Simulation summary

When NH3F (space group R-3m) is calculated with BSE on r²SCAN, the N K-edge linear dichroism is 16.450 Mb and the Bethe-Salpeter exciton binding energy E_b of the first N 1s absorption peak is 5.0 eV.
When TiNiBa2O5 (space group P4/mmm) is calculated with HSE, the theoretical band gap is 3.19 eV.
In the lab, AlMoB (Cmcm) shows a bulk modulus of 232.9 GPa (layered orthorhombic AlMoB, ceramic, 300 K, resonant ultrasound spectroscopy). We ran PBEsol, Reuss's bound at 300 K on AlMoB MAB phase and found that its Reuss-averaged bulk modulus at 300 K (PBEsol) is 210.9 GPa.
We ran r²SCAN+U on SnCoF6 (space group R-3) and found that its highest magnetic moment on any atom is 2.66 μB, its J_s is 0.00 T and its E(lowest non-FM order) − E(FM) is -1 meV per magnetic atom.
When pyrite-type ruthenium ditelluride is calculated with HSE, the theoretical min. direct gap is 1.02 eV.
When Al2NbTi (space group P4/mmm) is calculated with r²SCAN, the density is 4.97 g cm⁻³, the decomposition energy (negative if stable) is -6 meV atom⁻¹, the atomization energy per atom is 5.00 eV atom⁻¹ and the N(E_F) is 0.52 per eV per atom.
When Hf4N3 (space group R-3m) is calculated with GGA-PBEsol, the electrical resistivity due to phonon scattering at 300 K along the least resistive direction is 30.04 uOhm cm, the resistivity anisotropy ρ_max/ρ_min is 1.52, the Ziman resistivity ρ_e-ph at T = 77 K is 4.75 uOhm cm, the phonon-limited temperature coefficient of resistivity α (300 K) is 0.42 % per K, the Drude scattering time τ at 300 K is 8.2 fs and the PBEsol plasma energy is 3.91 eV.
When TeI (β, C2/m) is measured, the density is 5.56 g/cm³ (single crystal, X-ray density, X-ray diffraction). When TeI (space group R-3m) is calculated with r²SCAN, the density is 5.54 g cm⁻³, the decomposition energy (negative if stable) is 60 meV atom⁻¹ and the atomization energy per atom is 1.80 eV atom⁻¹.
We ran r²SCAN+rVV10 on Y2CI (space group P63/mmc) and found that its magnetic moment is 0.00 μB per atom.
We ran r²SCAN+D4 on NbSeF3 (space group R3m) and found that its magnetic moment is 0.00 μB per atom.
When LaCsO2 (space group R3m) is calculated with r²SCAN, the ΔE_f is -2.77 eV atom⁻¹.
When UTm2SrO7 (space group Cmcm) is calculated with r²SCAN (remark: 4f moments left out), the magnetic moment is 0.00 μB per atom.
When GaPd (space group P213) is calculated with r²SCAN, the solar absorption efficiency of a flat surface is 42 %, the −ε′/ε″ (633 nm) is 0.00, the R(633 nm) is 56 %, the visible light transmission (VLT) at 10 nm film thickness is 17 %, the reflectance contrast between polarisations at 633 nm is 0 points and the average interband ε_2 from 800 to 2500 nm is 29.5.
In the lab, WB (Cmcm) shows a superconducting temperature of 2.8 K (by magnetic measurements). We ran anisotropic Eliashberg theory in PBEsol on β-tungsten monoboride and found that its superconducting critical temperature T_c (anisotropic Migdal–Eliashberg) is 5.8 K.
When TcTi2H2 (space group I4/mmm) is calculated with r²SCAN, the degree of current spin polarization (negative when minority-spin dominated) is 0.0 %.
When Bi2Pb2BaSb2 (space group R-3m) is calculated with r²SCAN with spin-orbit coupling, the band gap calculated with r2SCAN including spin-orbit coupling is 0.15 eV and the topologically nontrivial band gap (r2SCAN) is 0.15 eV.
When SnHgBa (space group P63/mmc) is calculated with r²SCAN+rVV10 (remark: only rough, in a semimetal), the second-highest principal plasma energy divided by the highest is 1.
We ran r²SCAN+rVV10 on GaCr2N (space group P63/mmc) and found that its volume per atom is 11.5 Å³ per atom.
When Li2PoF6 (space group P-31m) is calculated with r²SCAN, the magnetic moment is 0.00 μB per atom.
We ran r²SCAN on barium aluminate (BaAl2O4) (space group R3) (remark: without LO-TO splitting) and found that its highest phonon wavenumber at q = 0 (without LO–TO splitting) is 931 1/cm.
We ran r²SCAN on CsNi3HgSe2 (space group R-3m) and found that its density is 6.22 g cm⁻³, its decomposition energy (negative if stable) is 65 meV atom⁻¹, its atomization energy per atom is 3.32 eV atom⁻¹ and its N(E_F) is 0.35 per eV per atom.
We ran r²SCAN+rVV10 on MgCuP (space group Pnma) and found that its volume per atom is 14.6 Å³ per atom.
When IrPd2Te6 (space group P-31m) is calculated with r²SCAN+rVV10, the density is 8.84 g cm⁻³, the decomposition energy (negative if stable) is -4 meV atom⁻¹, the atomization energy per atom is 3.85 eV atom⁻¹ and the N(E_F) is 0.31 per eV per atom.
When BiTa2Se4 (space group R-3m) is calculated with r²SCAN+D4, the highest ρλ among the transport axes is 51.0 10⁻¹⁶ Ω m² and the mean plasma frequency ω_p,∥ parallel to the layers is 3.92 eV.